Calculated properties

Task: estimate the MACE-MPA-0 (machine-learned potential) result for rock-salt MnS (remark: not the ground state).
Answer: G_VRH 33.02 GPa, Hill-averaged Young's modulus 82.19 GPa, C11 106.3 GPa, C12 27.28 GPa, C44 29.28 GPa and VRH Poisson's ratio 0.245
In the lab, it shows a C11 of 143 GPa (NaCl structure), a C12 of 74 GPa (NaCl structure) and a C44 of 52 GPa (NaCl structure).

Task: estimate the GFN1-xTB (tight binding) result for Ga3ScO6 (space group R32).
Answer: G_VRH 36.75 GPa, Hill-averaged Young's modulus 100.9 GPa, highest zone-center phonon frequency of the computed cell 590.4 1/cm, E − E(R3 order, 50% unlike pairs) 41.28 meV/atom, VRH Poisson's ratio 0.372 and polycrystalline longitudinal sound velocity 5.613 km s⁻¹

Task: estimate the MACE-MPA-0 (machine-learned potential) result for Al7 Ni3 (space group Im3̄m).
Answer: G_VRH 59.98 GPa, Hill-averaged Young's modulus 154.0 GPa, C11 216.8 GPa, C12 69.30 GPa and C44 52.22 GPa

Task: estimate the PBE+SOC result for wurtzite InN (space group P63mc).
Answer: G_VRH 47.24 GPa, Hill-averaged Young's modulus 123.9 GPa, C11 180.2 GPa, C12 84.07 GPa, C13 69.17 GPa and C33 181.8 GPa
As measured, InN (P63mc) has a C12 of 104 GPa (298 K). As measured, InN (P63mc) has a C11 of 225 GPa (film, grazing-incidence inelastic x-ray scattering), a C13 of 108 GPa (film, grazing-incidence inelastic x-ray scattering) and a C33 of 265 GPa (film, grazing-incidence inelastic x-ray scattering).